Computed values

According to r²SCAN, BaRuTeO6 (P312) has a B/G of 2.49, a v_l of 5.21 km/s, a transverse elastic wave velocity v_t of 2.67 km/s, a mean sound velocity v_m of 2.99 km/s, a Debye temp. of 357 K and a minimum lattice thermal conductivity κ_min of 0.95 W/(m·K). At the r²SCAN level, L10 NiCu (P4/mmm) shows a d ln μ/d ln V of the magnetic moment μ of 2.05 and an inverse volume compressibility of 192 GPa. At the r²SCAN+rVV10 shifted to the HSE06 gap level, C14H22O2 (P2_1) shows a direct absorption edge (α = 1 μm⁻¹) of 6.36 eV, a calculated energy difference ΔE (absorption onset minus band gap) of 0.86 eV, a direct absorption edge (α = 10 μm⁻¹) of 7.42 eV, an α_direct at λ = 589 nm of 0.00 per μm and a limiting efficiency of a 0.5-micrometre-thick solar cell based on the direct absorption spectrum of 0.0 %. At the r²SCAN level, La4Au (I4/m) shows an E_form of -0.35 eV atom⁻¹. According to r²SCAN+rVV10, C10H5ClO3 (P-1) has a cell volume per atom of 10.6 Å³ per atom. Experiment gives C10H5ClO3 (P-1) a volume of 11.05 Å³/atom (100 K, diffraction). At the r²SCAN level, K2PaSi3O9 (P6_3/m) shows a Si–O nearest-neighbor distance of 1.61 Å, a Pa–O nearest-neighbor distance of 2.27 Å and a K–O nearest-neighbor distance of 2.80 Å. At the r²SCAN level, Li8USe6 (R-3) shows an effective mass of electrons of 14.00 m_0. According to r²SCAN, BaPtZn2 (Cmcm) has a total DOS at the Fermi energy calculated with SOC of 0.43 per eV per atom. At the r²SCAN level, Ti4Ta3 (P2_1/m) shows a Ti-3d N(E_F) per eV per Ti atom of 1.12 and a Ta-5d N(E_F) per eV per Ta atom of 0.83. According to r²SCAN+U shifted to the HSE06 gap, double perovskite Bi2FeCrO6 has a RI at 589 nm (polarization ⊥ c) of 2.68 and a real part of the refractive index for E ∥ c at 589 nm of 2.57. According to r²SCAN, ZrAu5 (P-62m) has a bulk modulus K of 151 GPa. At the r²SCAN level, SrCu2Ga2Al (Cmcm) shows a real permittivity ε′ at 633 nm of 0.84 and an imaginary dielectric function ε_2(633 nm) of 28.